DFT results

Q: What does B3LYP give for Ca<sub>2</sub>CuO<sub>3</sub> in Immm?
A: The a-axis lattice constant is 3.292 Å, the cell parameter along the b axis is 3.802 Å and the lattice constant c is 12.299 Å.
Measurements on it find a = 3.259, b = 3.779, c = 12.239 Å (diffraction, on the paper's own axes).

Q: What does DFT-r2SCAN give for Ba<sub>2</sub>ZnSi<sub>2</sub>O<sub>7</sub> in C2/c?
A: The static dielectric constant κ is 9.0.
As measured, it has a static permittivity of 8.09 (polycrystal, microwave measurement at 12.5 GHz).

Q: What does revPBE+D3 give for CaV<sub>2</sub>O<sub>6</sub> in C2/m (remark: it relaxed far from the starting structure)?
A: The ε<sub>inf</sub> is 4.99.

Task: estimate the vdW-DF3-opt2 result for Heusler Rh<sub>2</sub>MnGe in Fm-3m.
Answer: E<sub>f</sub> -0.41 eV/atom

Q: What does r2SCAN+D4 give for wulfenite (PbMoO<sub>4</sub>)?
A: The highest Γ-point phonon frequency including LO-TO splitting is 896 cm^-1.

Q: What does HSEsol give for CrP<sub>4</sub> in C2/c?
A: The a-axis lattice constant is 5.136 Å, the cell parameter along the b axis is 10.774 Å, the lattice constant c is 5.886 Å and the angle between the a and c axes is 111.30 deg.
Measurements on it find a = 5.192, b = 10.761, c = 5.77 Å (powder X-ray diffraction, on the paper's own axes).

Task: estimate the r2SCAN0 result for face-centered cubic Ir.
Answer: C33 718 GPa, C44 333 GPa and C66 333 GPa
Experiment gives it a C44 of 256 GPa (single crystal, 300 K).

Task: estimate the RPBE result for C15 HfCo<sub>2</sub> in Fd-3m.
Answer: local spin moment on Hf 0.17 μ_B and local spin moment on Co 0.92 μ_B

Task: estimate the vdW-DF2 result for luberoite (Pt<sub>5</sub>Se<sub>4</sub>).
Answer: cell volume per atom 21.5 Å³ per atom
As measured, it has a volume of 18.35 Å³/atom (diffraction).

Q: What does r2SCANh give for SrSeO4 in P21/c?
A: The calculated lowest direct bandgap is 5.80 eV.

Q: What does revPBE+D3 give for L12 FePt<sub>3</sub>?
A: The a-axis lattice constant is 3.847 Å.
Experiment gives it a = 3.858 Å (AuCu3 I type (L1_2)).

Task: estimate the LAK result for MnGeO3 in Pbca.
Answer: a-axis lattice constant 5.532 Å, cell parameter along the b axis 19.416 Å and lattice constant c 9.360 Å
Measurements on it find a = 5.437, b = 19.245, c = 9.228 Å (diffraction, on the paper's own axes).

Q: What does r2SCAN+D4 give for GdRu2 in P63/mmc?
A: The local spin moment on Gd is 7.17 μ_B and the local spin moment on Ru is 0.63 μ_B.

Q: What does revPBE give for CaC2-type GdC<sub>2</sub>?
A: The cell volume per atom is 14.9 Å³ per atom.

Task: estimate the vdW-DF-cx result for MnIrSn in F-43m (remark: in its own antiferromagnetic order).
Answer: magnetic moment 0.00 μB/atom

Task: estimate the vdW-DF2 result for cubic Laves phase LaAl2 in Fd-3m.
Answer: isotropic shear modulus 39.7 GPa, isotropic Young's modulus 97.4 GPa, Poisson's ratio of a randomly oriented polycrystal 0.228, C11 123 GPa, C12 28.2 GPa and C13 28.2 GPa
Experiment gives it a C11 of 144 GPa.